Within SevenNet-l3i5 (machine-learned potential), NbPtCu2 (P4/mmm) (remark: doubtful: it relaxed to a cell whose proportions differ from the given one's by over 8%; without LO-TO splitting) is found to have a highest optical phonon frequency at Γ of 129 1/cm.

NaNO2 (sodium nitrite) (Imm2) (under an applied pressure of 5 GPa) was studied in DFT (r2SCAN), where its computed direct band gap equals 2.823 eV. Experimentally, NaNO2 (Imm2) at ambient pressure has an optical gap of 3.14 eV (293 K).

greenockite (cadmium sulphide) (uniaxially strained by -0.75% along [1-100]) was studied in DFT (r2SCAN), where its strain energy equals 0.214 meV/atom and its uniaxial normal stress (compression negative) equals -0.354 GPa.

Cs2MnCl4Br2 (I4/mmm) was studied in MN15-L, where its largest on-site spin moment equals 3.786 μB.

Within HISS+SOC, ε-tantalum nitride (P-62m) (ε_biax = +1.6% in the (0001) plane, all other strains zero) is found to have a computed bandgap of 0.00 eV. Experiment gives unstrained TaN (ε, hexagonal, P-62m) a band gap of 0 eV (a metal, no gap).

Within DFT (PBEsol), HgZn4Se4Te (Imm2) is found to have a formation enthalpy of -0.50 eV/atom.

spinel nickel germanate (under an applied pressure of 4 GPa) was studied in PET-OMat-S (machine-learned potential) (remark: without LO-TO splitting), where its highest optical phonon frequency at Γ equals 726 1/cm.

Within revTPSS, LaNi3Si (P4mm) is found to have a computed bandgap of 0.00 eV.

BaMgBiF (P4/nmm) (-2% biaxial strain parallel to (001)) was studied in PBE0, where its computed bandgap equals 2.25 eV. In the lab, unstrained BaMgBiF (LaOAgS-type (1111) tetragonal, P4/nmm) shows a band gap of 0.9 eV (powder, diffuse reflectance).

Within PET-OMat-S (machine-learned potential), HfPdAgGa (F-43m) is found to have a volume of 17.2 Å³ per atom.

VMo2N3 (R32) was studied in DFT (LDA), where its longitudinal acoustic velocity (polycrystalline average) equals 9.126 km/s, its shear sound speed (polycrystalline) equals 5.276 km/s and its elastic Debye temperature θ_D equals 831.2 K.

Mo5WCo2 (P-4m2) was studied in DFT (PBEsol), where its formation enthalpy equals 0.06 eV/atom.

Within DFT (PBEsol), NiCN2 (P-6m2) is found to have a magnetic moment per atom of 0.00 μB/atom.

ZnGaAlSe3Te (P1) was studied in DFT (LDA), where its formation enthalpy equals -0.62 eV/atom.

Within HISS, Nb3Ru4Al (I4/mmm) is found to have a computed bandgap of 0.00 eV.

NiSn (P63/mmc) was studied in PBEsol+DMFT, where its largest local d moment surviving at long times in the paramagnet equals 0.043 μB, its max. d-shell μ_inst equals 0.970 μB and its quasiparticle mass enhancement 1/Z equals 1.208.

Within DFT (PBEsol), AgCu5 (P4/mmm) (uniaxially strained by -1.5% along [110]) (remark: doubtful: the k-mesh, or the interpolation on it, may be too coarse; without LO-TO splitting) is found to have a highest optical phonon frequency at Γ of 250 1/cm.

Within DFT (PBEsol), PdCoO2 delafossite is found to have a phonon-limited basal-plane resistivity at room temperature of 2.961 μΩ-cm, a phonon resistivity ρ_ph parallel to c at room temperature of 448.2 μΩ-cm, an electron-phonon mass enhancement parameter λ of 0.053 and an electron mean free path (EMFP) at room temperature of 48.20 nm. As measured, PdCoO2 (R-3m) has a resistivity of 3.05 μΩ cm (in the basal plane, 295 K, ion-beam-patterned bars) and a resistivity of 1070 μΩ cm (single crystal, along c, 300 K).

W6Pb2GeP3 (Cmm2) was studied in DFT (PBEsol), where its formation enthalpy equals 0.13 eV/atom.

TiCuAl2 (R3m) was studied in DFT (r2SCAN), where its crystal density equals 4.626 g/cm^3, its avg. NN distance r_NN equals 2.647 Å, its cell length a equals 2.806 Å, its length of lattice vector c equals 26.11 Å and its average Ti-site bond length (12 nearest neighbors) equals 2.817 Å.

Rb2CaCd2O4 (C2/m) was studied in DFT (PBEsol), where its VRH shear modulus G equals 26.50 GPa, its E_VRH equals 67.34 GPa, its VRH Poisson's ratio equals 0.270, its longitudinal acoustic velocity (polycrystalline average) equals 4.104 km/s and its shear sound speed (polycrystalline) equals 2.303 km/s.

MnFeNiGa (F-43m) (under an applied pressure of 2.5 GPa) was studied in hybrid DFT (HSE06), where its density of electronic states g(E) within roughly 0.2 eV on either side of the Fermi level equals 0.828 states/eV per atom and its spin polarization near the Fermi level equals -68.45 %.

AlInPSb (Cm) was studied in DFT (PBEsol), where its K_0 equals 60 GPa.

Within PBEsol+U, MgCdZnO3 (P3m1) (-1.5% biaxial strain in the (0001) plane, other dimensions held) is found to have a strain energy of 6.317 meV/atom and a mean in-plane stress σ_∥ (positive = tensile) of -4.035 GPa.